Calculated properties

| Compound | Space group | Case | Method | Remark | Result | experiment |
|---|---|---|---|---|---|---|
| ordered Na0.75Li1.25Se | P-43m, #215 | - | r²SCAN+D3(BJ) | - | mean electron mass 0.29 m_e | - |
| PbF4 | I4/mmm | - | r²SCAN+D3(BJ) | - | volume 14.4 Å³/atom | volume 14.48 Å³/atom (diffraction) |
| Ba2SrPbHf4O12 | I4/mmm | - | DFT-PBE | - | energy of formation -3.19 eV/atom | - |
| (001) ordered Hf0.5Ti0.5O2 surface | P2/c, #13 | 7.6 Å thick layer | HSEsol | - | calculated band gap 3.81 eV | Hf0.5Ti0.5O2 (orthorhombic, Pbcn): optical gap 3.42 eV (nanostructure, nanocrystalline sputtered film, allowed indirect transition, optical transmission) |
| CdHgZn2S4 | P3m1 | (11-20) surface, 7.9 Å film | DFT (r2SCAN) | doubtful: it includes the strain energy of another functional's geometry | surface energy 0.32 J/m2 | - |
| ZrNb3 | Cmmm | (010) surface, 9.6 Å film | DFT-PBEsol | - | work function 4.41 eV | - |
| zinc metagermanate (ZnGeO3) | C2/c, #15 | - | MACE-MPA-0 (machine-learned potential) | - | energy of formation -1.71 eV/atom | - |
| ordered MoS0.5Se1.5 | Pmn21, #31 | two-dimensional structure, number of layers: 1 | DFT-PBEsol | doubtful: it includes the strain energy of another functional's geometry | energy of formation -0.75 eV/atom | - |
| Ir2Al9 | P21/c | (001) surface, 8.7 Å film | DFT-PBE | - | work function 4.35 eV | - |
| cobalt nickel boride CoNi2B3 | Amm2, #38 | neutral B-site vacancy (V_B) (site 1 of 4), 36-atom simulation cell, with respect to the elemental phases | DFT (r2SCAN) | doubtful: it includes the strain energy of another functional's geometry | defect formation energy 0.91 eV | - |
| (11-20) intermetallic CoCu surface | R-3m, #166 | 6.2 Å thick layer | SevenNet-0 (machine-learned potential) | - | surface energy 1.92 J/m2 | - |
| FeB-type titanium monosilicide | - | - | DFT-PBE | - | volume 14.9 Å³/atom | - |
| KNaTe | Pnma | (001) surface, 18.8 Å film | BLYP | - | surface energy 0.25 J/m2 | - |
| tungsten molybdenum rhenium sulfide WMo2ReS8 | Pmm2, #25 | neutral interstitial H (H_i), calculated in a cell of 24 atoms | vdW-DF-C09 | - | density of states within about 0.4 eV of the Fermi level 0.312 states/eV per atom | - |
| tin germanide SnGe2 | P3m1, #156 | (11-20) slab, d_slab = 8.5 Å, hydrogen termination | DFT-PBEsol | - | electron affinity 3.76 eV | - |
| NbSi2C3 | P3m1, #156 | - | RPBE | - | density of states within about 0.2 eV of the Fermi level 0.491 states/eV per atom | - |
| sodium copper fluoride Na2CuF4 | P21/c, #14 | - | DFT (r2SCAN) | - | lattice constant a 3.270 Å; lattice constant b 9.198 Å; lattice constant c 5.592 Å; density 3.666 g/cm³; mean distance to the nearest neighbour 2.012 Å; β of the conventional cell 92.45 ° | a = 3.267 Å (single crystal, single-crystal X-ray diffraction, on the paper's own axes) |
| (110) ordered Sc0.75In0.25N surface | P4/mmm, #123 | 6.8 Å thick layer | DFT-PBE | - | ionization energy 3.92 eV | - |
| (111) fcc gold surface | - | 14.1 Å thick layer | PBEsol+D3(BJ) | doubtful: it includes the strain energy of another functional's geometry | surface energy 1.76 J/m2 | Au (Fm-3m): mean surface energy 1.35 J/m² (solid-vapor) |
| (110) α-LiFeO2-type lithium indium oxide surface | - | 4.6 Å thick layer | HSE06@PBE | - | ionization energy 6.23 eV | - |
| intermetallic HfZr3Au6In6 | I-42m, #121 | - | PET-MAD-S 1.6 (machine-learned potential) | - | volume 19.9 Å³/atom | - |
| HfZrO4 | P21 | (001) surface, 5.2 Å film | DFT-PBE | doubtful: it includes the strain energy of another functional's geometry | surface energy 2.48 J/m2 | - |
| (11-20) GaBAs2 surface | R3m, #160 | 11.2 Å thick layer | HSE06@PBE | - | ionization energy 5.03 eV | - |
| lithium barium nitride Li4BaN2 | I41/amd, #141 | - | DFT-PBEsol | - | lowest optical phonon at the zone centre (negative if imaginary) 57.03 cm⁻¹ | - |
| titanium dioxide (TiO2) | P3221, #154 | - | DFT-PBE | - | volume 20.0 Å³/atom | TiO2 (P42/mnm): volume 10.40 Å³/atom (diffraction) |
| A15 Mo3Ge | - | neutral Ge-site vacancy (V_Ge), calculated in a cell of 32 atoms | AM05 | - | density of states within about 0.4 eV of the Fermi level 0.486 states/eV per atom | - |
| K4Li2AsP | Amm2 | - | DFT-PBE | - | energy of formation -0.43 eV/atom | - |
| intermetallic CoNiAl5 | Cm, #8 | - | MACE-MPA-0 (machine-learned potential) | without LO-TO splitting | top optical phonon 383 cm-1 | - |
| GaAl5N6 | P31m | (10-10) surface, 9.4 Å film | DFT-PBEsol | - | ionization energy 5.91 eV | - |
| aluminum nitride (AlN) | Fm-3m, #225 | C-on-N substitution (C_N), 1 out of 16 | PBE+D4 | doubtful | net spin moment of the cell 0.269 μB; largest spin moment on one atom 0.052 μB | - |
| (100) Cd3SeTe2 surface | I-4m2, #119 | 4.5 Å thick layer | PBE+D3(BJ) | - | ionization energy 5.35 eV | - |
| gallium(III) sulfide (Ga2S3) | R-3c, #167 | (11-20) slab, 6.2 Å thick layer | PW91 | - | electron affinity 5.04 eV | - |